formula, space group, system, measured, theory, remark, result
WSSe, P6̄m2, "+1% (0001) biaxial strain, out-of-plane dimension fixed", -, r2SCAN+D3(BJ), -, electron effective mass m* 0.41 m0
arsenic pentachloride (AsCl₅), C2/m, P = 0.5 GPa, -, rev-vdW-DF2, -, calculated lowest direct bandgap 0.894 eV
C5FeO5, C2/c, -, "highest zone-centre phonon 2116 cm⁻¹ (120 K, Raman spectroscopy)", rVV10, without LO-TO splitting, ω_max(Γ) 2072 cm⁻¹
La-Pd-Au compound La₂Pd₂Au₃, C2/m, -, -, vdW-DF2, -, calculated band gap 0.00 eV
Fe-Co compound FeCo₃, P6₃/mmc, -, -, PET-OMat-S (machine-learned potential), without LO-TO splitting, ω_max(Γ) 276 cm⁻¹
Ni3Au2CuSn2, Pm, -1.2% uniaxial strain along [100], -, DFT-r2SCAN, -, V/N 14.9 A^3/atom
Co-Ag-Cu-Sn compound CoAg₂Cu₃Sn₆, P3m1, -, -, DFT-PBEsol, -, enthalpy of formation -0.05 eV/atom
cadmium tungsten selenide (CdWSe₄), P2/c, -, -, v2-sregTM, -, calculated band gap 0.00 eV
Te₃Se₄, C2/m, P = 6 GPa, -, DFT (LDA), -, V/N 23.4 A^3/atom
Ru-Ga compound Ru₈Ga, I4/mmm, -, -, DFT-HSE06, -, V/N 13.4 A^3/atom
La-Co-Al compound LaCoAl₆, P4/mmm, -, -, DFT-r2SCAN, -, single-crystal elastic constant C33 165.3 GPa; single-crystal elastic constant C44 57.77 GPa; Poisson's ratio ν_H in the Hill approximation 0.242; longitudinal wave velocity of the polycrystalline aggregate 6.437 km s⁻¹; aggregate shear-wave velocity V_S 3.757 km s⁻¹; Debye temperature derived from elastic moduli 468.9 K
lanthanum yttrium oxide (La₂YO₂), I4/mmm, [100] axis strained uniaxially by +3.6%, -, DFT-PBEsol, -, V/N 28.3 A^3/atom